Zr3Si5C8 [P-4] was studied in HSE06@PBE, where its calculated minimum direct energy gap equals 1.160 eV.
Ru4CSi3 [R3] was studied in B3PW91 (remark: doubtful: the step to a band edge, which was taken from another method's bands, may not hold here), where its calculated minimum direct energy gap equals 1.143 eV.
Within GW (G₀W₀@PBE), zincblende GaP is found to have a calculated minimum direct energy gap of 2.348 eV. In the lab, GaP (F-43m) shows a smallest direct gap of 2.78 eV (298 K, at zone centre).
hexagonal CsYO2 [P63/mmc, no. 194] (under 6 GPa) was studied in HSE06, where its calculated minimum direct energy gap equals 4.584 eV.
tetragonal BaCuTeF [P4/nmm, no. 129] was studied in HSE06, where its calculated minimum direct energy gap equals 1.893 eV. When it is measured, the band gap is 2.3 eV (298 K, bulk sample).
orthorhombic Ga2AlP3 [Cmc21, no. 36] (Cmc21 atomic arrangement with 56% mixed pairs) was studied in PBE, where its calculated minimum direct energy gap equals 1.489 eV.
rhombohedral InGa4P5 [R3m, no. 160] was studied in r2SCAN, where its calculated minimum direct energy gap equals 1.402 eV.
tetragonal ZnIn2S4 [I-4, no. 82] (constrained to the ZnGa2S4 lattice) was studied in PBEsol, where its calculated minimum direct energy gap equals 1.502 eV. Experimentally, unstrained ZnIn2S4 (hexagonal, P63mc) has a band gap of 2.4 eV (powder, UV-vis diffuse reflectance).
Within HSE06@PBE, β-Y2Si2O7 [C2/m] (-1% biaxial strain in the (100) plane) is found to have a calculated minimum direct energy gap of 6.640 eV.
Within LDA+SOC, trigonal Al3P2Sb [P3m1, no. 156] (constrained to the Ga3P2Sb lattice) (remark: doubtful: the gap is so narrow that the bands may be crossed or inverted) is found to have a calculated minimum direct energy gap of 0.382 eV.
Within PBE, rhombohedral Al2AsSb [R3m, no. 160] (ε_biax = +0.8% in the (0001) plane) is found to have a calculated minimum direct energy gap of 0.323 eV.
Within HSE06, rhombohedral Ge3SiO8 [R-3, no. 148] is found to have a calculated minimum direct energy gap of 3.406 eV.